{"compound": "cubic O6Sr2TeZn", "space_group": "#225", "method": "revTPSS", "volume [Å³ per atom]": 12.7}
{"compound": "chalcopyrite LiInSe2", "space_group": "I-42d", "method": "RPBE", "volume [Å³ per atom]": 28.2}
{"compound": "Pd3Ru2PtSi3", "space_group": "Amm2", "method": "MACE-MPA-0 (machine-learned potential)", "volume [Å³ per atom]": 14.2}
{"compound": "cubic AlN", "space_group": "#216", "method": "rSCAN", "volume [Å³ per atom]": 10.4, "experiment": "AlN (P63mc): volume = 10.43 Å³/atom (diffraction)"}
{"compound": "triclinic HfO8Ti3", "space_group": "#1", "method": "MACE-MPA-0+D3(BJ) (machine-learned potential)", "volume [Å³ per atom]": 12.2}
{"compound": "EuGe2-type BaSi2", "method": "PET-OMat-S (machine-learned potential)", "volume [Å³ per atom]": 25.7, "experiment": "volume = 25.20 Å³/atom (diffraction)"}
{"compound": "orthorhombic Ge2NiPt", "space_group": "#26", "method": "MACE-MPA-0 (machine-learned potential)", "volume [Å³ per atom]": 15.3}
{"compound": "B11 TiAg", "space_group": "P4/nmm", "method": "DFT-LDA", "volume [Å³ per atom]": 16.2, "experiment": "TiAg (P4/mmm): volume = 17.17 Å³/atom (diffraction)"}
{"compound": "monoclinic NbSi4W2Zr", "space_group": "#6", "method": "r2SCAN meta-GGA", "volume [Å³ per atom]": 15.3}
{"compound": "orthorhombic O4TiZr", "space_group": "#47", "method": "DFT (PBEsol)", "volume [Å³ per atom]": 11.5}
{"compound": "tetragonal Al2CuRu", "space_group": "#123", "method": "r2SCAN meta-GGA", "volume [Å³ per atom]": 13.1}
{"compound": "monoclinic Cu2MgSe4Sn", "space_group": "#12", "method": "PET-OMAD-S (machine-learned potential)", "remark": "doubtful: it relaxed to a cell whose proportions differ from the given one's by over 8%", "volume [Å³ per atom]": 19.1}
{"compound": "monoclinic Ga2Se3", "method": "DFT (PBEsol)", "volume [Å³ per atom]": 24.5, "experiment": "volume = 24.56 Å³/atom (diffraction)"}
{"compound": "monoclinic BiGe2SbTe5", "space_group": "#8", "method": "DFT (PBEsol)", "volume [Å³ per atom]": 30.5}
{"compound": "monoclinic HfS2Se4Sn2", "space_group": "#8", "method": "SevenNet-l3i5+D3(BJ) (machine-learned potential)", "volume [Å³ per atom]": 24.4}
{"compound": "cubic CoRu3Si8", "space_group": "#221", "method": "DFT (PBEsol)", "volume [Å³ per atom]": 14.2}